DFT results

- Pt<sub>2</sub>Si (010) (space group Pnma, No. 62), 5.5 Å film: WC WF 4.97 eV; vs experiment: Pt2Si (I4/mmm): work function 5.6 eV
- 2H-TaS<sub>2</sub> (space group P6<sub>3</sub>/mmc, No. 194), two-dimensional crystal, 3 layers: rVV10 WF 6.09 eV; vs experiment: TaS2 (P63/mmc): work function 5.6 eV
- NiPdGe<sub>2</sub> (010) (space group Pmc2<sub>1</sub>, No. 26), 18.0 Å film: DFT-PBEsol WF 4.38 eV
- C49-TiSi<sub>2</sub> (100), 7.0 Å film: DFT-PBEsol WF 4.34 eV; vs experiment: TiSi2 (Fddd): work function 3.95 eV
- SnAu<sub>3</sub>Li<sub>2</sub> (010) (space group C2/m, No. 12), 4.2 Å film: DFT-PBE WF 3.67 eV
- NbFeSb (space group F-43m), (110) surface, 6.2 Å film: DFT-PBEsol WF 4.22 eV
- TiTaRu2 (space group P4/mmm), (110) surface, 4.3 Å film: DFT-PBEsol WF 4.40 eV
- RuGe (110) (space group Pm-3m, No. 221), 12.7 Å film: DFT-r2SCAN (remark: doubtful) WF 4.79 eV
- RuSc, (110) slab, about 9 Å thick, with Nb for the outermost Sc: DFT-PBE WF 4.54 eV
- cubic ZrN (001), 13.8 Å film: DFT-PBEsol WF 2.39 eV; vs experiment: ZrN (Fm-3m): work function 3.9 eV
- ZrHf<sub>2</sub>Se<sub>3</sub>Te<sub>3</sub> (space group Cm, No. 8), two-dimensional crystal, 2 layers: PBE+D3(BJ) WF 4.89 eV
- SnNiAu, (001) slab, about 12 Å thick: r2SCAN+rVV10 WF 4.58 eV